DFT results

cubic ordered PbSe$_{0.75}$S$_{0.25}$ (Pm$\bar{3}$m)
functional: PBE
length of lattice vector a: 6.173 Å
density ρ: 7.750 g/cm3
average nearest-neighbor distance ⟨d$_{NN}$⟩: 3.086 Å

MnP-type platinum monosilicide, -1.5% (001) biaxial strain
functional: PBEsol
length of lattice vector a: 5.501 Å
length of lattice vector b: 3.553 Å
lattice constant c: 6.003 Å
density ρ: 12.63 g/cm3
average nearest-neighbor distance ⟨d$_{NN}$⟩: 2.416 Å
shortest center-to-vertex distance in the Si coordination polyhedron: 2.416 Å
expt.: PtSi (Pnma): a = 5.595, b = 3.603, c = 5.932 Å (diffraction, on the paper's own axes); unstrained PtSi (orthorhombic, Pnma): density = 12.4 g/cm³ (298 K)

monoclinic CoNiGeSi (P2$_{1}$), -3% (010) biaxial strain
functional: PBEsol
length of lattice vector a: 4.377 Å
length of lattice vector b: 4.699 Å
lattice constant c: 4.388 Å
density ρ: 8.034 g/cm3
average nearest-neighbor distance ⟨d$_{NN}$⟩: 2.313 Å
shortest center-to-vertex distance in the Si coordination polyhedron: 2.292 Å

orthorhombic PtNiGeSi (Pmn2$_{1}$)
functional: PBEsol
length of lattice vector a: 3.495 Å
length of lattice vector b: 5.514 Å
lattice constant c: 5.848 Å
density ρ: 10.45 g/cm3
average nearest-neighbor distance ⟨d$_{NN}$⟩: 2.399 Å
shortest center-to-vertex distance in the Ni coordination polyhedron: 2.370 Å

ordered MnSe$_{0.75}$Te$_{0.25}$, 2D slab
functional: PBEsol
length of lattice vector a: 3.630 Å
length of lattice vector b: 6.998 Å
average nearest-neighbor distance ⟨d$_{NN}$⟩: 2.365 Å
thickness d from the bottommost to the topmost atom: 3.326 Å
shortest center-to-vertex distance in the Se coordination polyhedron: 2.335 Å
longest Se bond length in the first coordination shell: 2.365 Å

hexagonal TaZn$_{2}$ (P6$_{3}$/mmc), -1% (0001) biaxial strain
functional: PBE
length of lattice vector a: 5.010 Å
lattice constant c: 8.161 Å
density ρ: 11.67 g/cm3
average nearest-neighbor distance ⟨d$_{NN}$⟩: 2.603 Å
shortest center-to-vertex distance in the Ta coordination polyhedron: 2.913 Å
longest Ta bond length in the first coordination shell: 3.097 Å
expt.: unstrained TaZn2 (MgZn2 type (C14), P63/mmc): a = 5.07, c = 8.21 Å

Ni2GaBi (Pmc21), +1.2% uniaxial strain along [001]
functional: PBEsol
length of lattice vector a: 3.683 Å
length of lattice vector b: 5.970 Å
lattice constant c: 5.782 Å
density ρ: 10.35 g/cm3
average nearest-neighbor distance ⟨d$_{NN}$⟩: 2.448 Å
shortest center-to-vertex distance in the Bi coordination polyhedron: 2.616 Å

monoclinic SiWO$_{5}$ (Pm), +0.5% (001) biaxial strain
functional: PBEsol
length of lattice vector a: 5.029 Å
length of lattice vector b: 3.275 Å
lattice constant c: 6.269 Å
density ρ: 5.076 g/cm3
average nearest-neighbor distance ⟨d$_{NN}$⟩: 1.741 Å
shortest center-to-vertex distance in the O coordination polyhedron: 1.663 Å